First-principles data

Q: What does vdW-DF-cx give for Ga2Cu2Ba (space group I4/mmm)?
A: The energy of formation is -0.2 eV per atom.

Q: What does optB86b-vdW give for La2ScGe2 (space group Immm) (remark: doubtful: it includes the strain energy of another functional's geometry)?
A: The energy of formation is -0.8 eV per atom.

Task: estimate the PBEsol result for AgIn3Au4Sr4 (space group P1).
Answer: energy of formation -0.6 eV per atom

Task: estimate the optB88-vdW result for GaY2Te (space group R-3m).
Answer: volume 28 Å³ per atom

Q: What does PBEsol give for InZn3Ca (space group I4mm)?
A: The energy of formation is -0.2 eV per atom.

Task: estimate the r²SCAN+rVV10 result for PdGeTe4 (space group P2/m).
Answer: lowest optical phonon at the zone centre (negative if imaginary) 64.79 cm⁻¹

Q: What does SevenNet-l3i5 (machine-learned potential) give for Al3Ga4P3Sb4 (space group R3m) (strained +6.75% in shear between [0001] and [1-100]) (remark: without LO-TO splitting)?
A: The top optical phonon is 388 cm⁻¹.

Q: What does HLE17 give for Cd4PbSe5 (space group I-4)?
A: The calculated smallest direct gap is 2.204 eV.

Task: estimate the HSE06 result for δ-Ga2O3 (remark: without LO-TO splitting).
Answer: top optical phonon 729 cm⁻¹
Experiment gives Ga2O3 (beta (monoclinic), C2/m) a highest zone-centre phonon of 766.2 cm⁻¹ (single crystal, Raman spectroscopy).

Q: What does WC give for Pt3CaB2 (space group P6/mmm)?
A: The density of states within about 0.2 eV of the Fermi level is 0.292 states/eV per atom.

Task: estimate the SevenNet-l3i5 (machine-learned potential) result for Ti3NbC2Si2 (space group Pmm2) (remark: without LO-TO splitting).
Answer: top optical phonon 651 cm⁻¹

Q: What does PBEsol give for ZnCuGe (space group F-43m)?
A: The bulk modulus is 99 GPa.

Q: What does r2SCAN give for PtAg9 (space group P4/mmm)?
A: The density of states within about 0.2 eV of the Fermi level is 0.274 states/eV per atom.

Task: estimate the r2SCAN result for Nb3Si5As (space group C2).
Answer: energy of formation -0.5 eV per atom

Task: estimate the r²SCAN+SOC result for TiC (space group P-6m2).
Answer: calculated band gap 0.0 eV

Q: What does PBEsol give for LaZn4Ba (space group F-43m)?
A: The density of states within about 0.2 eV of the Fermi level is 0.809 states/eV per atom, the Drude plasma energy (mean over directions) is 4.084 eV and the resistivity times mean free path, ρλ (mean over directions) is 13.84 10⁻¹⁶ Ω m².

Q: What does DD-r²SCANH+SOC give for Sn3SrO4 (space group P-62c) (cell parameters taken from BaSn3O4)?
A: The calculated smallest direct gap is 3.269 eV.

Task: estimate the PBEsol result for Y3GdO4F4 (space group Cm).
Answer: longitudinal speed of sound in a polycrystal 6.201 km/s, transverse speed of sound in a polycrystal 3.320 km/s and elastic Debye temperature 468.6 K

Q: What does PBEsol give for SnTiCu (space group P63mc)?
A: The resistivity times mean free path, ρλ (along c) is 10.80 10⁻¹⁶ Ω m².

Task: estimate the PBEsol+DMFT result for Ta4TiHf (space group F-43m) (cell parameters taken from HfZrTa4).
Answer: largest lasting moment of a d shell in the paramagnet 0.549 μB, largest instantaneous moment of a d shell 1.647 μB and mass enhancement of the quasiparticles 1.128

Task: estimate the r2SCAN result for RbH2SI (space group Pmma).
Answer: hole mass (harmonic mean over directions) 1.569 m_e and highest zone-centre vibration of the computed cell 2538 cm⁻¹

Task: estimate the PET-OMat-S (machine-learned potential) result for Al3Ga2In2As7 (space group R3m).
Answer: bulk modulus 58 GPa

Task: estimate the LDA result for Nb5Si (space group Cmmm) (remark: doubtful: it includes the strain energy of another functional's geometry).
Answer: energy of formation -0.2 eV per atom

Task: estimate the PBEsol result for Zn2BaGeAs (space group I4mm).
Answer: density 6.411 g/cm³, mean distance to the nearest neighbour 2.719 Å, lattice constant a 4.275 Å, lattice constant c 11.78 Å and mean distance from the As site to its 5 nearest neighbours 2.703 Å

Q: What does LDA give for Sr2SeI2 (space group P-3m1)?
A: The elastic constant C13 is 13.13 GPa, the elastic constant C33 is 28.10 GPa, the elastic constant C44 is 7.94 GPa and the Poisson's ratio (Hill average) is 0.286.

Task: estimate the r²SCAN+rVV10 result for NiTaSi (space group P-6m2) (remark: doubtful: it includes the strain energy of another functional's geometry).
Answer: energy of formation -0.5 eV per atom

Q: What does r2SCAN give for SnInAgTi (space group Pmmm)?
A: The density of states within about 0.2 eV of the Fermi level is 0.461 states/eV per atom, the mean Fermi velocity is 4.789 10⁵ m/s, the Drude plasma energy (mean over directions) is 4.479 eV and the resistivity times mean free path, ρλ (mean over directions) is 15.61 10⁻¹⁶ Ω m².

Task: estimate the r²SCAN+SOC result for WNbCSn (space group P-3m1).
Answer: volume 15 Å³ per atom

Task: estimate the PBEsol result for VMoSi (space group Ima2).
Answer: density of states within about 0.2 eV of the Fermi level 0.929 states/eV per atom, shear modulus (Hill average) 119.6 GPa, Young's modulus (Hill average) 305.8 GPa, Drude plasma energy (mean over directions) 3.829 eV, resistivity times mean free path, ρλ (mean over directions) 10.48 10⁻¹⁶ Ω m² and Poisson's ratio (Hill average) 0.278

Q: What does PBEsol give for Ti2PtCuAl4 (space group Amm2)?
A: The volume is 15 Å³ per atom.

Task: estimate the PET-MAD-S 1.6 (machine-learned potential) result for GaNa4I2Cl3 (space group Cm).
Answer: shear modulus (Hill average) 10.91 GPa, Young's modulus (Hill average) 27.72 GPa, highest zone-centre vibration of the computed cell 195.3 cm⁻¹, energy of mixing from Na4GaI5 and Na4GaCl5 in the C2/m structure 26.01 meV/atom, Poisson's ratio (Hill average) 0.270 and longitudinal speed of sound in a polycrystal 3.312 km/s

Q: What does r2SCAN give for CaCrO4 (space group I41/amd) (remark: without LO-TO splitting)?
A: The top optical phonon is 961 cm⁻¹.